harmonic phonons (r²SCAN+U+rVV10, with PBEsol+U's Born charges) gives Ni(NO3)2·2H2O in P21/c a lowest ω_opt(Γ) (r2SCAN+U, < 0 if imaginary) of 89 1/cm, a r2SCAN+U wavenumber of the highest optical mode at Γ excluding the non-analytical term of 3671 1/cm, a r2SCAN+U frequency of the lowest cell-doubling zone-boundary phonon (imaginary modes listed as negative) of 58 1/cm, a lowest phonon frequency ω_min in r2SCAN+U (negative if imaginary, otherwise set to 0) of 0 1/cm, a highest r2SCAN+U phonon frequency of 3692 1/cm and a r²SCAN+U mean phonon frequency ⟨ω⟩ of 849 1/cm. r²SCAN+rVV10 predicts that CrCuAs2Se6 in C2 (remark: the magnetic order is undecided) has a magnetization M of 0.30 μ_B/atom. r²SCAN+rVV10 predicts that a (001)-oriented surface of Mo2N in I41/amd has a surface formation energy of 2.32 J/m^2. r²SCAN predicts that a (100)-oriented surface of Sn3AuBa in I4mm has a surface formation energy of 0.52 J/m^2. Experiment gives NbLaO4 (C2/c) an optical gap of 4.35 eV (from a fit that allows for excitons, at an unstated temperature, by diffuse reflectance, on a powder). HSE gives NbLaO4 in P21/c a calculated min. direct gap of 5.03 eV and a bandgap calculated with spin–orbit coupling (SOC) of 4.92 eV. RPBE predicts that the (111) surface of Y2Al3Si in Pmm2 has a Cl adsorption energy (RPBE) of -1.793 eV. r²SCAN gives a (110)-oriented surface of FeHg4Ag8Ge3O16 in C2 (remark: perhaps lowered by a distortion) a surface formation energy of 0.50 J/m^2. In experiments on WMgO4 (P2/c), the bulk modulus is 144 GPa (single crystal, high-pressure single-crystal diffraction of Macavei and Schulz). r²SCAN predicts that WMgO4 in Cmmm has a bulk modulus K of 155 GPa. r²SCAN predicts that Zr27VTe26 in P-6m2 has a volume of 24.2 Å3/atom. r²SCAN gives ZnTeO4 in Cmmm a heat of formation of -1.23 eV atom⁻¹. the study of adsorption in HSE06+D4 (starting from r²SCAN's structures) predicts that a (11-21)-oriented surface of ReHfSi in P-62m (remark: on one of two sides that nearly tie) has an adsorption energy ΔE_H calculated with HSE06+D4 of -1.53 eV. the study of doping limits (r²SCAN, against HSE06's band edges) predicts that corundum-type Ta2Mg4O9 has an EF − EV at the p-type doping limit of 1.68 eV.